According to SCAN+rVV10, LiO (#131) has a mean atomic volume of 10.2 Å³ per atom. As measured, LiO (P63/mmc) has a volume of 8.37 Å³/atom (diffraction).

At the PBEsol level, CuGaSe2 (#166) shows a mean atomic volume of 22.4 Å³ per atom. In the lab, CuGaSe2 (I-42d) shows a volume of 21.76 Å³/atom (293 K, diffraction).

According to PET-OMat-S (machine-learned potential), ZrTiNbAu (P4mm) has a mean atomic volume of 18.8 Å³ per atom.

At the PBEsol level, Nb6WPt (#139) shows a mean atomic volume of 16.9 Å³ per atom.

At the r²SCAN+rVV10 level, V4NiZn (#123) shows a mean atomic volume of 12.7 Å³ per atom.

According to LDA, Ag3VTe4 (#215) has a mean atomic volume of 29.3 Å³ per atom.

According to LDA, Ni2AuGa (P4/mmm) has a mean atomic volume of 12.4 Å³ per atom.

At the r²SCAN level, Ca2CoNi2 (#12) (remark: not the ground state) shows a mean atomic volume of 18.3 Å³ per atom.